Simulation summary

## C$_{6}$H$_{10}$F$_{6}$N$_{2}$Si (space group P2/c), under 8 GPa
rVV10 results
atomic volume: 7.6 Å^3/atom
experiment: C6H10F6N2Si (P2/c) at ambient pressure: volume 9.40 Å³/atom (100 K, diffraction)

## Ga2Se2Te (space group I41md), -0.5% biaxial strain in the (100) plane
PBEsol results
atomic volume: 28.1 Å^3/atom
experiment: unstrained Ga2Se2Te (I41md): volume 28.26 Å³/atom (diffraction)

## scheelite-type YVO4 (space group I41/a), +2.4% biaxial strain in the (100) plane
PBEsol results
atomic volume: 11.9 Å^3/atom
experiment: unstrained YVO4 (I41/amd): volume 13.28 Å³/atom (diffraction)

## Mn$_{5}$Pb$_{3}$S$_{8}$ (space group P3m1)
PET-OMat-S (machine-learned potential) results
remark: not the ground state
atomic volume: 26.6 Å^3/atom

## RhNiV$_{2}$ (space group Cmcm)
r²SCAN results
atomic volume: 12.6 Å^3/atom

## Fe$_{4}$BaO$_{7}$ (space group P6$_{3}$/m), +0.75% [1$\bar{1}$00] uniaxial strain
rigid-ion Morse (force field) results
remark: not the ground state
atomic volume: 13.0 Å^3/atom
experiment: unstrained Fe4BaO7 (P63/m): volume 13.27 Å³/atom (diffraction)

## In$_{2}$Rh (space group Fm$\bar{3}$m)
PET-OMat-S (machine-learned potential) results
atomic volume: 21.8 Å^3/atom

## SnGe$_{2}$SeTe$_{2}$ (space group P$\bar{3}$m1), (11$\bar{2}$0) plane strained biaxially by +1%
PBEsol results
atomic volume: 26.2 Å^3/atom